Formula  Space group  Theory  Result  lab value
GaAl3N3P  Amm2  GGA-PBEsol  Hill-averaged shear modulus G$_{H}$ 82.65 GPa; Young's modulus E in the Hill approximation 209.6 GPa; Hill-averaged Poisson ratio 0.268; Vickers hardness predicted by an empirical model 12.48 GPa; longitudinal sound speed in the polycrystalline material 8.459 km s⁻¹; polycrystalline transverse sound velocity 4.764 km s⁻¹  -
MnFeNiGa  F-43m  GGA-PBEsol  lattice parameter along the a axis 5.666 Å; mass density 8.736 g/cm3; nearest-neighbor distance averaged over all atoms 2.453 Å  a = 5.799 Å (powder X-ray diffraction)